Benchmark for MnCl2·H2O (Pnma)

Volume
- calculated, SevenNet-l3i5 (machine-learned potential): 17.02 Å³/atom
- calculated, HSE06: 16.53 Å³/atom
- calculated, r²SCAN+rVV10: 15.39 Å³/atom
- calculated, r²SCAN+U+rVV10: 15.54 Å³/atom
- calculated, PBEsol: 15.35 Å³/atom
- calculated, r2SCAN: 15.91 Å³/atom
- experiment: 16.01 Å³/atom (298 K, diffraction)
- experiment: 16.02 Å³/atom (298 K, diffraction)

Formation energy
- calculated, r²SCAN+rVV10: -1.387 eV/atom
- calculated, r²SCAN+U+rVV10: -1.381 eV/atom
- calculated, HSE06: -1.357 eV/atom
- calculated, PBEsol: -1.089 eV/atom
- calculated, r2SCAN: -1.358 eV/atom
- experiment: -789.6 kJ/mol for MnH2Cl2O, or -1.364 eV/atom (formation enthalpy, 298 K, quoted from the National Bureau of Standards tables)